Computed values

PBE predicts that CsAsF6 (R-3) (on the lattice of RbAsF6) has a calculated band gap of 6.04 eV.
PBE predicts that Ga₈N₅P₃ (P3m1) (biaxially strained by +3% in the (0001) plane) has a volume of 15.5 Å³ per atom.
Experimentally, unstrained La2Ti2O7 (monoclinic perovskite, P21) has a band gap of 3.8 eV. PBE+U gives La2Ti2O7 (Cmc21) (-2.25% biaxial strain in the (001) plane) a calculated smallest direct gap of 3.535 eV.
PBEsol predicts that In2GaAlAs4 (Cm) (remark: doubtful: the gap is so narrow that the bands may be crossed or inverted) has a calculated band gap of 0.11 eV.
PET-OMat-S (machine-learned potential) predicts that TaNb₃As₂P₂ (Cm) has a volume of 16.9 Å³ per atom.
rev-vdW-DF2 predicts that ordered MnSe₀.₅Te₀.₅ (P6̄m2) ((0001) biaxial strain, ε∥ = +1.6%, ε⊥ = 0) has a net magnetization of 0.00 μ_B/atom.
PBE predicts that HfMoS5 (Pm) (at 2.5 GPa) has an electronic density of states near the Fermi level (within about 0.4 eV) of 0.225 states/eV per atom.
MACE-MPA-0 (machine-learned potential) predicts that ZrHf2O6 (C222) has a lowest ω_opt(Γ) (< 0 if imaginary) of -35.05 cm^-1.
PET-OMat-S (machine-learned potential) gives ordered PtGe₀.₅Si₀.₅ (Pmc2₁) a lowest ω_opt(Γ) (< 0 if imaginary) of -33.32 cm^-1.
LDA predicts that AgCu₂Sb (P3m1) (uniaxial [112̄0] strain of +0.75%) has a calculated band gap of 0.00 eV.
mBJ gives Mn₂OS (P2₁/m) (biaxially strained by -2.4% in the (100) plane) a calculated band gap of 0.96 eV.
r²SCAN gives Pb3Ti2SnO9 (P4mm) (-1.5% biaxial strain in the (001) plane) (remark: doubtful: it includes the strain energy of another functional's geometry) an E_strain of 1.814 meV/atom.
MACE-MPA-0 (machine-learned potential) predicts that Si₃GeSn₂ (Imm2) has a volume of 25.5 Å³ per atom.
PBEsol predicts that ordered Mg₀.₂₅Zn₀.₇₅O (P3m1) (biaxially strained by -1% in the (0001) plane) has an E_strain of 1.703 meV/atom and an average of the two in-plane principal stresses (tension taken as positive) of -2.169 GPa.
PBE gives PtNiSi₂ (Pmn2₁) a volume of 13.9 Å³ per atom.
Experiment gives KTa0.5Nb0.5O3 (alloy) a band gap of 3.6 eV. HSE06@PBE predicts that K₂TaNbO₆ (P4/mmm) has a calculated band gap of 3.49 eV.
PBE gives Ag₃Bi₂SbS₆ (P3̄m1) (at 6 gigapascals) a (V − V0)/V0 of -7.629 %.
GFN1-xTB (tight binding) predicts that ordered Sn₀.₂₅Ge₀.₁₂₅Si₀.₆₂₅ (Pm) (biaxially strained by +3% in the (100) plane) has an E_strain of 18.31 meV/atom and an average of the two in-plane principal stresses (tension taken as positive) of 3.761 GPa.
r²SCAN gives Cs₂MnSnTe₄ (Fddd) (uniaxial [010] strain of +3.6%) a hole effective mass (harmonic mean over directions) of 0.439 m0 and a max. atomic spin moment ms of 4.358 μB.
PBE predicts that YScAlN₃ (P3m1) (remark: without LO-TO splitting) has a highest Γ-point phonon frequency of 647 cm^-1.
PBEsol gives Sr₂TiMnO₆ (Fm3̄m) (remark: not the ground state) a calculated band gap of 0.81 eV.
HSE06+D3(BJ)-ATM gives MgScGaSnN₄ (Pm) (biaxially strained by +1.2% in the (100) plane) a calculated smallest direct gap of 2.382 eV.
Experimentally, unstrained InP (F-43m) has a volume of 25.27 Å³/atom (diffraction). PBEsol predicts that zinc-blende InP (F-43m) (+2% biaxial strain in the (001) plane) has a volume of 25.7 Å³ per atom.
TPSS predicts that BaGeF₆ (R3̄m) ((0001) biaxial strain, ε∥ = +2.4%, ε⊥ = 0) has an E_strain of -1.509 meV/atom and an average of the two in-plane principal stresses (tension taken as positive) of 2.281 GPa.